HSE06+D3(BJ) run on ordered SnS1.5Se0.5 (P-3m1) finished: calculated direct gap Eg,dir = 2.089 eV
HSE06 run on ordered Mg0.4Zn0.6O (I-4m2), biaxial ε∥ = -2%, (001) plane finished: calculated direct gap Eg,dir = 3.101 eV; vs observed: Mg0.4Zn0.6O (alloy, wurtzite, P63mc): optical gap 4.35 eV (film, 298 K, approximate, excitonic absorption edge, barrier layers, optical transmittance)
r2SCAN run on Na3Ag3Sb2 (R-3m) finished: calculated direct gap Eg,dir = 0.851 eV
HSE06 run on MgSnO3 (P21/m) finished: calculated direct gap Eg,dir = 4.213 eV
HSE06 run on zinc blende CdO finished: calculated direct gap Eg,dir = 1.001 eV; vs observed: CdO (Fm-3m): smallest direct gap 2.22 eV (polycrystal, optical, degenerate n-type, annealed at 800 C, Burstein shifted, photocurrent spectroscopy)
HISS run on ScNbO4 (C2/m), constrained to the AlNbO4 lattice finished: calculated direct gap Eg,dir = 6.505 eV; vs observed: unstrained ScNbO4 (monoclinic wolframite-type, P2/c): band gap 4.8 eV (powder, UV-vis diffuse reflectance)
HSE06 run on AuInSe2 (R-3m) finished: calculated direct gap Eg,dir = 1.085 eV
HISS+SOC run on Cs2PbCl3I (I4mm) finished: calculated direct gap Eg,dir = 2.626 eV
vdW-DF2 run on ordered Mg0.75Zn0.25O (Pmmm), biaxial ε∥ = -1.2%, (001) plane finished: calculated direct gap Eg,dir = 3.299 eV
M06-SX run on ordered InP0.4As0.6 (C2) finished: calculated direct gap Eg,dir = 0.836 eV; vs observed: InP0.4As0.6 (alloy, F-43m): band gap 0.79 eV (film, 77 K, photoluminescence)
WC run on Cd4SSe3 (Pm) finished: calculated direct gap Eg,dir = 0.519 eV
HSE06 run on Ga3PSb2 (I-4m2), at 0.5 GPa finished: calculated direct gap Eg,dir = 0.899 eV